When orthorhombic ordered Hf₀.₇₅Zr₀.₂₅N(100) surface (Imm2, No. 44) (7.9 Å film) is calculated with MACE-MPA-0 (machine-learned potential), the specific surface energy is 2.1 J/m².
We ran DFT-PBE on γ-MoC and found that its lattice parameter a is 2.913 Å, its lattice constant c is 2.824 Å, its density ρ is 8.638 g cm⁻³, its ⟨d_NN⟩ is 2.196 Å and its smallest interatomic separation is 2.196 Å. When it is measured, a = 2.9, c = 2.81 Å (simple hexagonal) and the density is 8.65 g/cm³ (γ, hexagonal).
We ran revPBE on the (001) surface of FePtSi2 (P21) (4.7 Å film) (remark: doubtful: it includes the strain energy of another functional's geometry) and found that its specific surface energy is 0.8 J/m².
We ran PBE0@PBE on trigonal ordered Ga₀.₅Al₀.₅Sb(11-20) surface (P3m1, No. 156) (8.8 Å film) and found that its E_vac − E_VBM is 5.5 eV.
When a Vac_Cr (q = 0) center in cubic ZnCr₂Se₄ (zinc chromium selenide) (Fd-3m, No. 227) (28-atom cell) is calculated with DFT (LDA) (remark: doubtful: the moment doesn't fit the electron count, so bands are partly filled on this k-mesh), the calculated energy gap between occupied and unoccupied states is 0.000 eV.
We ran DFT-PBE on a (010) slab of orthorhombic TiVSi₄ (titanium vanadium silicide) (Amm2, No. 38) (5.2 Å film) and found that its DOS near E_F (about ±0.2 eV) is 0.775 states/eV per atom.
We ran mBJ on AgGaSeS (P-4) and found that its calculated largest gap near E_F is 1.855 eV and its calculated energy gap between occupied and unoccupied states is 1.855 eV. As measured, AgGaSeS (alloy, I-42d) has a band gap of 2.33 eV (nanostructure, UV-vis absorption edge extrapolation).
We ran PET-MAD-S 1.6 (machine-learned potential) on Sn4Si7Ge (Cm) and found that its ΔE_f is 0.1 eV/atom.
When rhombohedral ordered LaAl₀.₅Ga₀.₅O₃ (R-3, No. 148) is calculated with DFT-PBEsol, the formation energy referenced to the R-3c phases of LaGaO₃ and LaAlO₃ is 3.872 meV atom⁻¹.
We ran HSE03 on a (11-20) film of AlBN2 (about 7 Å thick ({110} on the underlying cubic axes), with Sb for the outermost Al) and found that its calculated E_g^dir is 2.980 eV.
We ran DFT-PBEsol on rhombohedral YInAlGaO₆ (R3, No. 146) and found that its single-crystal elastic constant C33 is 199.1 GPa, its single-crystal elastic constant C44 is 78.19 GPa, its highest phonon frequency at q = 0 for the cell used in the calculation is 681.7 cm-1, its formation energy referenced to the R3 phases of In₂AlGaO₆ and Y₂AlGaO₆ is 17.91 meV atom⁻¹, its Voigt-Reuss-Hill Poisson ratio ν_VRH is 0.283 and its polycrystalline longitudinal sound velocity is 6.665 km/s.
We ran HSE06@PBE on tetragonal HfO₂ (hafnium oxide) (P4₂/nmc, No. 137) and found that its calculated electronic band gap is 6.5 eV. Measurements on HfO2 (phase not stated) find a band gap of 5.8 eV.